compound, space group, theory, volume [Å3/atom], observed
RuTa4S8, "P63/mmc, No. 194", r²SCAN, 17.6, -
LuPd2Sn, "Fm-3m, No. 225", r²SCAN, 18.5, volume 18.34 Å³/atom (diffraction)
Ba(XeF2)5(AsF6)2, "Fmmm, No. 69", r²SCAN, 18.4, -
LaCoIrO6, P312, r²SCAN+U, 12.8, -
RbErO2, R-3m, r²SCAN, 16.6, volume 16.66 Å³/atom (diffraction)
spinel Ni2CoS4, -, r²SCAN, 15.3, -
Ba2VOF6, Cc, r²SCAN+U, 15.3, -
CdI2-type MgI2, P-3m1, r²SCAN+rVV10, 34.3, "volume 34.18 Å³/atom (150 K, diffraction)"
K2Sn2S5, "C2/c, No. 15", r²SCAN+rVV10, 26.1, -
Mn2GeSe4, Pnma, r²SCAN, 23.5, volume 23.35 Å³/atom (diffraction)
Zr2O(AsO4)2, "C2/m, No. 12", r²SCAN, 14.3, -
CaAgScF6, P42nm, r²SCAN, 15.4, -
SrY2Si3O10, "P-1, No. 2", r²SCAN, 12.9, volume 12.83 Å³/atom (diffraction)
CdInPSe, "R3m, No. 160", r²SCAN+rVV10, 26.8, -
Hf5Al2C3, "R-3m, No. 166", r²SCAN, 15.8, -
double perovskite LiLa2NbO6, -, r²SCAN, 12.9, -
GaTi4N3, "P63/mmc, No. 194", r²SCAN, 11.2, -
monoclinic LaVO4, -, r²SCAN, 13.9, volume 13.91 Å³/atom (diffraction)
CaCrP2O7, "P-1, No. 2", r²SCAN+U, 12.1, volume 11.85 Å³/atom (diffraction)
Bi3O5, "C2/m, No. 12", r²SCAN, 16.2, -
NiMoO4, "Cmcm, No. 63", r²SCAN+U, 12.7, -
Li4OsH6, "R-3c, No. 167", r²SCAN, 8.9, -
CaNb2O6, "P-31m, No. 162", r²SCAN, 13.3, CaNb2O6 (Pbcn): volume 12.41 Å³/atom (diffraction)
Ba3In2O5Cl2, I4/mmm, r²SCAN, 18.9, volume 18.64 Å³/atom (diffraction)
NH4In(HPO3)2, "P63mc, No. 186", r²SCAN+rVV10, 10.5, "volume 10.60 Å³/atom (293 K, diffraction)"
SrMnIrO6, P312, r²SCAN+U, 13.3, -
Hf6VSb2, "P-62m, No. 189", r²SCAN, 21.1, -
SrLuCuS3, "Cmcm, No. 63", r²SCAN, 21.1, "volume 21.15 Å³/atom (298 K, diffraction)"
CaSiF6, "Fm-3m, No. 225", r²SCAN, 15.2, -
Y2VO4(AsO4), "I-4m2, No. 119", r²SCAN, 13.2, -
Ba2CaS3, Immm, r²SCAN+rVV10, 29.4, -
In2Ga4O9, P-3c1, r²SCAN, 10.6, -